DFT results

- AsS3 (I213, #199): G0W0 with spin-orbit coupling computed band gap 3.48 eV
- MgScTa2N4 (P-3m1), (10-11) surface: DFT (r2SCAN) surface energy 2.27 J/m²
- AgMg6AlSn8(BO3)16 (R-3, #148), neutral vacancy on the O sublattice: DFT (r2SCAN) change of the net moment by a vacancy 0.00 μB
- NaSi (C2/c): DFT (r2SCAN) energy of formation -0.07 eV per atom
- calcium aluminum phosphide (Ca3Al2P4) (C2/c, #15): DFT (r2SCAN) net moment 0.00 μB per atom
- SrNdAlGeO6 (R3), (01-15) surface: DFT (r2SCAN) surface energy 1.34 J/m²
- bismuth oxide (BiO2) (C2/c, #15): DFT (r2SCAN) density 9.34 g/cm³, energy above competing phases -1 meV/atom, cohesive energy 3.75 eV/atom
- La3Tl intermetallic (Pm-3m, #221), (111) slab: DFT (r2SCAN) (remark: on (111), next to La) barrier to splitting gaseous CH4 in r2SCAN 0.67 eV, transition-state energy for splitting CH4 in r2SCAN 0.67 eV, energy of CH4's fragments side by side in r2SCAN -0.43 eV
- zirconium chloride (ZrCl4) (P21/c, #14): r²SCAN+rVV10 mean surface energy of the equilibrium shape 0.16 J/m², share of the equilibrium shape on its main form of face 35 %, flatness of the equilibrium shape 1.49, elongation of the equilibrium shape 1.49, sphericity of the equilibrium shape 0.86, formation energy of a 5 nm particle -2.107 eV per atom
- LaNiO3 (R-3): hybrid DFT (HSE06) computed least direct gap 2.26 eV, density 7.24 g/cm³, energy above competing phases 18 meV/atom [measured: LaNiO3 (perovskite, R-3c): density 7.212 g/cm³ (from unit-cell volume)]
- potassium gallium titanium oxide (KGaTi2O6) (Cmcm, #63): r²SCAN+rVV10 volume 13.0 Å³ per atom
- Hf5O9S (P21/c): DFT (r2SCAN) volume 12.2 Å³ per atom
- titanium cadmium boride (Ti3Cd2B4) (P-3m1, #164): r²SCAN+rVV10 volume 12.1 Å³ per atom
- IrPt3Si2 (P-4m2), (101) surface: DFT (PBEsol) surface energy 1.96 J/m²
- Bi4SbS7 (Cm): r²SCAN+rVV10 density 6.44 g/cm³, energy above competing phases 87 meV/atom, cohesive energy 3.21 eV/atom, states at Fermi level 0.31 per eV per atom
- CsAsS6 (Pmn21, #31): r²SCAN+rVV10 density 2.90 g/cm³, energy above competing phases 31 meV/atom, cohesive energy 3.17 eV/atom
- Ta3W13SnBi (I4mm): DFT (r2SCAN) density 17.04 g/cm³, energy above competing phases 103 meV/atom, cohesive energy 7.36 eV/atom, states at Fermi level 0.55 per eV per atom
- HgMn6O13 (P-1), (001) surface: r²SCAN+U adsorption energy of H2O on a metal or metalloid ion -0.98 eV, adsorption energy of NH3 on a metal or metalloid ion -1.59 eV, adsorption energy of H2O on a metal or metalloid ion less that of NH3 0.61 eV
- CdInPSe (R3m, #160): r²SCAN+rVV10 energy of the cheapest swap of two unlike atoms 0.41 eV
- B3P2N (Cmc21, #36): HSE06+D3 computed band gap 2.50 eV
- stibnite (Sb2S3): r²SCAN+rVV10 bulk modulus 29 GPa [measured: bulk modulus 27.2 GPa (300 K, synchrotron powder XRD)]
- ZrSnO4 (P2/c): DFT (PBEsol) density 6.23 g/cm³, energy above competing phases 45 meV/atom
- cesium zirconium nitride (CsZr4N5) (R3m, #160): r²SCAN+rVV10 computed band gap 0.00 eV
- bismuth aluminum tin oxide (BiAlSn6O16) (Cm, #8): DFT (r2SCAN) bulk modulus 197 GPa